Simulation summary

At the r²SCAN+rVV10 level, CsCoCl3 (space group P63/mmc) (spins ferromagnetic) shows a maximum atom-resolved spin moment of 2.616 μB. When CsCoCl3 (P63/mmc) is measured, the ordered moment is 3.11 μB (single crystal, for Co, neutron diffraction). According to rev-vdW-DF2, WMo3Se3Te5 (space group P3m1) (+1.12% shear strain between [1-100] and [0001]) has a mean distance to the closest neighbouring atom of 2.655 Å, a distance from tellurium to the closest atom in its first coordination shell of 2.713 Å and a longest Te bond length in the first coordination shell of 2.725 Å. According to DFT-PBE, cubic perovskite PbMoO3 (at 2 GPa) has an atomic volume of 12.9 Å^3/atom. According to PBE+U, Au2CoSiO4 (space group Pc) has an enthalpy of formation of -1.47 eV/atom. At the DFT-r2SCAN level, V3NbC4 (space group Cmmm) (on the lattice of Ta3NbC4) shows a density of states N(E) averaged over approximately E_F ± 0.2 eV of 0.617 states/eV per atom. According to DFT-PBEsol, Ti2CoAl3 (space group P4mm) (at 2.5 GPa) has a calculated bandgap of 0.00 eV. According to LDA+U, β-H2CoO2 (-1.5% biaxial strain in the (0001) plane, other dimensions held) has a magnetic moment of 0.60 Bohr magnetons per atom. According to DFT-PBEsol, Ta3AlC2 MAX phase (-2.25% biaxial strain in the (0001) plane) has a density of states N(E) averaged over approximately E_F ± 0.4 eV of 0.155 states/eV per atom.